Computed values

According to DFT-LDA, BaZnOTe (P3m1) has an electron effective mass m* of 0.16 m_e.

At the r2SCAN meta-GGA level, AgReO₄ (I4̄) (remark: without LO-TO splitting) shows a top zone-centre optical mode of 976 cm^-1. Experimentally, AgReO4 (I41/a) has a highest zone-centre phonon of 943 cm⁻¹ (powder, Raman).

At the HSE06 hybrid DFT level, RuRhGa₂ (P4/mmm) (remark: without LO-TO splitting) shows a top zone-centre optical mode of 261 cm^-1.

According to HSE06 hybrid DFT, SnPbGe₄S₂Te₄ (Cm) (under biaxial strain of +1.5% in the (001) plane) has a min. optical phonon freq. at Γ (imag. as negative) of 39.57 cm^-1.